Computed values

At the DFT-PBE level, tetragonal molybdenum(IV) oxide (uniaxial strain ∥ [110]: -2%) shows a lattice parameter a of 4.618 Å, a c of 3.223 Å, a volumetric mass density of 6.181 g/cm3, a mean NN distance of 1.997 Å, a minimum distance from Mo to its nearest neighbors of 1.980 Å and a first-shell Mo bond distance (max.) of 2.059 Å. Measurements on unstrained MoO2 (P42/mnm) find a = 4.847, c = 2.814 Å (diffraction). Measurements on unstrained MoO2 (monoclinic, P21/c) find a density of 6.34 g/cm³. At the DFT-PBE level, monoclinic CrMo7N8 [Cm] (-0.5% biaxial strain parallel to (001)) shows a lattice parameter a of 9.867 Å, a unit-cell parameter b of 5.687 Å, a c of 5.616 Å, a volumetric mass density of 8.807 g/cm3, a mean NN distance of 2.117 Å and a minimum distance from Cr to its nearest neighbors of 2.044 Å.